Computed values

Crystal; Space group; System; experimental value; Functional; Result
MgZnSe2; R3m; -; -; DFT (PBEsol); "lattice constant a 4.085 Å; lattice constant c 20.14 Å; density 4.238 g/cm³; mean distance to the nearest neighbour 2.474 Å"
LuAuGe; P63mc; +3% biaxial strain in the (0001) plane; unstrained LuAuGe (P63mc): a = 4.377, c = 7.117 Å (single crystal, 295 K, single-crystal X-ray diffraction); DFT (PBEsol); "lattice constant a 4.512 Å; lattice constant c 6.875 Å; density 12.18 g/cm³; mean distance to the nearest neighbour 2.766 Å; shortest distance from Au to its first shell of neighbours 2.685 Å; longest distance from Au to its first shell of neighbours 2.930 Å"
GaAlSb2; P-4m2; +2.25% biaxial strain in the (001) plane; -; DFT (PBEsol); "lattice constant a 4.444 Å; lattice constant c 5.997 Å; density 4.771 g/cm³; mean distance to the nearest neighbour 2.678 Å; shortest distance from Ga to its first shell of neighbours 2.676 Å; longest distance from Ga to its first shell of neighbours 2.676 Å"
antifluorite K2S; -; -; a = 7.39 Å (fluorite, X-ray diffraction), density 1.805 g/cm³ (C1 (antifluorite)); DFT (PBEsol); "lattice constant a 7.310 Å; density 1.875 g/cm³; mean distance to the nearest neighbour 3.165 Å; mean distance from S to its 8 nearest neighbours 3.165 Å"
SrPd2As2; I4/mmm; -; a = 4.376, c = 10.167 Å (ThCr2Si2-type, collapsed tetragonal, powder XRD); r2SCAN meta-GGA; "lattice constant a 4.396 Å; lattice constant c 10.32 Å; density 7.501 g/cm³; mean distance to the nearest neighbour 2.716 Å"
O3-NaRhO2; -; -; a = 3.097, c = 15.527 Å (diffraction); DFT (PBEsol); "lattice constant a 3.121 Å; lattice constant c 15.23 Å; density 6.125 g/cm³; mean distance to the nearest neighbour 2.137 Å"
2H graphite (C); -; +1% biaxial strain in the (0001) plane; "unstrained C (graphite 2H, P63/mmc): a = 2.46, c = 6.7 Å; unstrained C (hexagonal diamond (lonsdaleite, 2H), P63/mmc): density 3.52 g/cm³ (theoretical density from lattice constants)"; rev-vdW-DF2; "lattice constant a 2.493 Å; lattice constant c 6.632 Å; density 2.235 g/cm³; mean distance to the nearest neighbour 1.439 Å; shortest distance from C to its first shell of neighbours 1.439 Å; longest distance from C to its first shell of neighbours 1.439 Å"
rutile ZnF2; -; at 12 GPa; "ZnF2 (rutile, P42/mnm) at ambient pressure: a = 4.72, c = 3.14 Å; ZnF2 (tetragonal, P42/mnm) at ambient pressure: density 4.9 g/cm³"; DFT (PBEsol); "lattice constant a 4.551 Å; lattice constant c 3.082 Å; density 5.377 g/cm³; mean distance to the nearest neighbour 1.947 Å; shortest distance from F to its first shell of neighbours 1.947 Å; longest distance from F to its first shell of neighbours 1.998 Å"
B2NP; I-42d; +1.5% biaxial strain in the (110) plane; -; DFT (PBEsol); "lattice constant a 4.128 Å; lattice constant c 8.192 Å; density 3.170 g/cm³; mean distance to the nearest neighbour 1.713 Å; shortest distance from N to its first shell of neighbours 1.639 Å; longest distance from N to its first shell of neighbours 1.654 Å"
InN; -; at 20 GPa; "InN (hexagonal, P63mc) at ambient pressure: a = 3.54, c = 5.704 Å; InN (wurtzite, P63mc) at ambient pressure: density 6.88 g/cm³ (300 K)"; DFT (PBEsol); "lattice constant a 3.406 Å; lattice constant c 5.471 Å; density 7.783 g/cm³; mean distance to the nearest neighbour 2.072 Å; shortest distance from In to its first shell of neighbours 2.072 Å; longest distance from In to its first shell of neighbours 2.082 Å"
vacancy-ordered double perovskite Cs2WCl6; -; -; a = 10.326 Å (synchrotron powder X-ray diffraction); r2SCAN meta-GGA; "lattice constant a 10.28 Å; density 4.045 g/cm³; mean distance to the nearest neighbour 2.660 Å"
GaBP2; P-4m2; -; -; DFT (PBEsol); "lattice constant a 3.472 Å; lattice constant c 5.132 Å; density 3.824 g/cm³; mean distance to the nearest neighbour 2.103 Å"
Nb2AlC MAX phase; -; -; a = 3.107, c = 13.888 Å (X-ray diffraction), density 6.34 g/cm³ (polycrystal); DFT (PBEsol); "lattice constant a 3.090 Å; lattice constant c 13.85 Å; density 6.520 g/cm³; mean distance to the nearest neighbour 2.340 Å; shortest distance from Nb to its first shell of neighbours 2.169 Å; longest distance from Nb to its first shell of neighbours 2.169 Å"
delafossite CuGaO2; R-3m; at 15 GPa; "CuGaO2 (R-3m) at ambient pressure: density 6.034 g/cm³ (X-ray); CuGaO2 (delafossite, R-3m) at ambient pressure: a = 2.977, c = 17.171 Å"; DFT (PBEsol); "lattice constant a 2.871 Å; lattice constant c 16.97 Å; density 6.795 g/cm³; mean distance to the nearest neighbour 1.844 Å; shortest distance from O to its first shell of neighbours 1.810 Å; longest distance from O to its first shell of neighbours 1.946 Å"
rutile-type IrO2; -; +0.8% biaxial strain in the (001) plane; "unstrained IrO2 (P42/mnm): density 11.7 g/cm³; unstrained IrO2 (rutile, P42/mnm): a = 4.49, c = 3.14 Å"; DFT (PBEsol); "lattice constant a 4.507 Å; lattice constant c 3.137 Å; density 11.68 g/cm³; mean distance to the nearest neighbour 1.962 Å; shortest distance from O to its first shell of neighbours 1.962 Å; longest distance from O to its first shell of neighbours 1.990 Å"
ZnTe; -; +1% uniaxial strain along [111]; "unstrained ZnTe (F-43m): a = 6.101 Å (powder, X-ray diffraction); unstrained ZnTe (cubic, F-43m): density 5.51 g/cm³ (298 K)"; DFT (PBEsol); "lattice constant a 6.077 Å; density 5.712 g/cm³; mean distance to the nearest neighbour 2.629 Å; shortest distance from Te to its first shell of neighbours 2.629 Å; longest distance from Te to its first shell of neighbours 2.638 Å"
fluorite-type AuGa2; -; -; a = 6.055 Å (4.2 K); DFT (PBEsol); "lattice constant a 6.086 Å; density 9.914 g/cm³; mean distance to the nearest neighbour 2.635 Å; shortest distance from Ga to its first shell of neighbours 2.635 Å; longest distance from Ga to its first shell of neighbours 2.635 Å"
vacancy-ordered double perovskite Cs2SnCl6; -; at 6 GPa; Cs2SnCl6 (cubic, Fm-3m) at ambient pressure: a = 10.381 Å; DFT (PBEsol); "lattice constant a 9.565 Å; density 4.534 g/cm³; mean distance to the nearest neighbour 2.633 Å; shortest distance from Cl to its first shell of neighbours 2.419 Å; longest distance from Cl to its first shell of neighbours 2.419 Å; change in volume -21.00 %"
delafossite CuInO2; R-3m; -; a = 3.29, c = 17.39 Å (3-layer polytype, powder); DFT (PBEsol); "lattice constant a 3.299 Å; lattice constant c 17.27 Å; density 6.436 g/cm³; mean distance to the nearest neighbour 1.912 Å; shortest distance from In to its first shell of neighbours 2.178 Å; longest distance from In to its first shell of neighbours 2.178 Å"
Al2PSb; P-4m2; +1.5% uniaxial strain along [001]; -; DFT (PBEsol); "lattice constant a 4.081 Å; lattice constant c 5.901 Å; density 3.492 g/cm³; mean distance to the nearest neighbour 2.474 Å; shortest distance from P to its first shell of neighbours 2.426 Å; longest distance from P to its first shell of neighbours 2.426 Å"
CaF2; Fm-3m; +2% biaxial strain in the (111) plane; "CaF2 (Fm-3m): a = 5.46 Å (host lattice for dilute Eu2+ doping); unstrained CaF2 (fluorite, Fm-3m): density 3.2 g/cm³"; DFT (PBEsol); "lattice constant a 5.466 Å; density 3.179 g/cm³; mean distance to the nearest neighbour 2.323 Å; shortest distance from Ca to its first shell of neighbours 2.323 Å; longest distance from Ca to its first shell of neighbours 2.381 Å; strain normal to the (111) plane -1.874 %"
InP; -; -; a = 5.869 Å (zincblende, 300 K), density 4787 kg/m³ (cubic -43m); DFT (PBEsol); "lattice constant a 5.874 Å; density 4.779 g/cm³; mean distance to the nearest neighbour 2.543 Å; shortest distance from In to its first shell of neighbours 2.543 Å; longest distance from In to its first shell of neighbours 2.543 Å"
SiSn; P-6m2; +2.25% biaxial strain in the (0001) plane; -; r2SCAN meta-GGA; "lattice constant a 4.327 Å; lattice constant c 6.950 Å; density 4.325 g/cm³; mean distance to the nearest neighbour 2.510 Å; shortest distance from Sn to its first shell of neighbours 2.643 Å; longest distance from Sn to its first shell of neighbours 2.849 Å"
Li; Im-3m; -; a = 3.509 Å (cI2, 298 K), density 0.53 g/cm³; DFT (PBEsol); "lattice constant a 3.426 Å; density 0.573 g/cm³; mean distance to the nearest neighbour 2.967 Å"